Formula & Space group & Functional & Result & measured \\
\hline
RbZn2Cl5 & P31m & DFT (r2SCAN) & mass density 2.97 g/cm^3; decomposition energy ΔE$_d$ (compound minus competing phases) 5 meV per atom; cohesive energy per atom 2.89 eV/atom & - \\
anticotunnite Mg$_2$Si & - & DFT (r2SCAN) & atomic volume 19.6 Å³/atom & Mg2Si (Fm-3m): volume 21.22 Å³/atom (diffraction) \\
K$_2$Al$_2$Sb$_2$O$_7$ & R$\bar{3}$m & DFT (r2SCAN) & formation energy from the elements -2.31 eV/atom & - \\
Au3AsSe3 & R3c & r2SCAN+rVV10 & formation energy from the elements -0.04 eV/atom & - \\